Computed values

Calculations on hexagonal hafnium osmium arsenide (HfOsAs) [No. 189] with PBEsol yield a formation enthalpy of -0.6 eV atom⁻¹.

With r²SCAN, we obtain for tetragonal NiYBN [No. 129] a net magnetization of 0.0 Bohr magnetons per atom.

Calculations on orthorhombic barium gallium hydride (BaGaH5) [No. 18] with r²SCAN yield a formation enthalpy of -0.3 eV atom⁻¹.

With r²SCAN, we obtain for rhombohedral calcium lead sulfide (CaPb3S4) [No. 166] a net magnetization of 0.0 Bohr magnetons per atom.

With r²SCAN, we obtain for rhombohedral AlZnSbTe [No. 160] a calculated lowest direct bandgap of 1.63 eV.

Calculations on orthorhombic thallium lead iodide (Tl2PbI4) [No. 65] with r2SCAN+rVV10 yield a formation enthalpy of -0.7 eV atom⁻¹.

Calculations on orthorhombic Cu5Te2Br [No. 19] with a learned potential, at 300 K with vibrations, on a structure that the potential relaxed and DFT didn't yield a MLIP atomic volume at 300 K with phonon contributions of 19.28 Å^3/atom.

Calculations on monoclinic barium mercury cadmium arsenide (Ba4HgCdAs4) [No. 8] with r²SCAN yield a hole effective mass in the heaviest direction of 1.22 m_e, a hole DOS mass of 0.52 m_e, a splitting between the top two valence bands at the VBM of 0.15 eV, a smallest energy separation to the next band among states near the valence band maximum of 0.09 eV, a contrast between electron and hole directions of 6.1 and a max(⟨m_e*⟩, ⟨m_h*⟩) of 0.45 m_e.

Calculations on orthorhombic beryllium aluminum boride (BeAlB2) [No. 63] with LDA yield a net magnetization of 0.0 Bohr magnetons per atom.

Calculations on tetragonal intermetallic Li6AlSn [No. 123] with r²SCAN yield a net magnetization of 0.0 Bohr magnetons per atom.

With r²SCAN, we obtain for Pd2Te [P4/nmm] a formation enthalpy of -0.3 eV atom⁻¹.

With r²SCAN, we obtain for RuZnH2 [R-3m] a crystal density of 8.39 g/cm^3, an atomization energy per atom of 3.00 eV atom⁻¹ and a DOS at E_F of 0.384 per eV per atom.

With r²SCAN, we obtain for cubic K2SiH6 [Fm-3m] a formation enthalpy of -0.3 eV atom⁻¹.

Calculations on CaRhO3 [Cmcm] (wavelength: 633, thickness: 10) with PBEsol yield a C* value in CIELAB colour space of 1, an α_sol (flat surface) of 71 %, a visible light transmittance of a film 10 nm thick of 53 %, a width of the hyperbolic energy window of 0.31 eV and a variation of reflectance R with polarisation at 633 nm of 6 points.

With r²SCAN, we obtain for orthorhombic HfCaO3 [No. 62] (remark: without LO-TO splitting) a top zone-centre optical mode of 793 cm⁻¹.

Calculations on BaPd2Al2 [I4/mmm] (wavelength: 633, thickness: 10) with PBEsol, for the best-conducting or the mean polarisation (remark: above a zero of ε1 at 2.95 eV that is too damped to count) yield a lowest plasmon energy for the electric field along the most conductive direction or averaged over directions of 11.40 eV.

Calculations on NaCl-type CuBr with r2SCAN+rVV10 (remark: without LO-TO splitting) yield a top zone-centre optical mode of 52 cm⁻¹. Experimentally, CuBr (F-43m) has a highest zone-centre phonon of 138 cm⁻¹ (single crystal, 80 K, Raman).

Calculations on orthorhombic actinium tantalum oxide (AcTaO4) [No. 36] with r²SCAN yield a static dielectric constant κ of 68.

Calculations on MgAl2 [P-62m] with r²SCAN yield a crystal density of 2.26 g/cm^3, an atomization energy per atom of 2.91 eV atom⁻¹ and a DOS at E_F of 0.307 per eV per atom.

Calculations on hexagonal scandium beryllium silicide (ScBeSi) [No. 194] with PBEsol yield a logarithmic average phonon frequency ω_log of 30.9 meV, a defect-free London length λ_L of 48 nm, a superconducting coherence length in the clean limit of 3114 nm and an electron–phonon coupling constant times mean square phonon energy of 505 meV².

Calculations on Ge2SeBr2 [Pmn21] with r2SCAN+rVV10 yield a calculated lowest direct bandgap of 1.43 eV.

With r2SCAN+rVV10, averaged at 300 K, we obtain for tetragonal PbBI5 [No. 82] a ⟨m_h*⟩ of 0.40 m_e.

Calculations on rhombohedral sodium indium selenide (NaInSe2) [No. 166] with r2SCAN+rVV10 yield an atomic volume of 24 Å^3/atom. Experiment gives NaInSe2 (R-3m) a volume of 23.79 Å³/atom (diffraction).

With r2SCAN+rVV10, we obtain for hexagonal W3Se2S4 [No. 189] a calculated E_P at the smallest direct gap of 0.01 eV.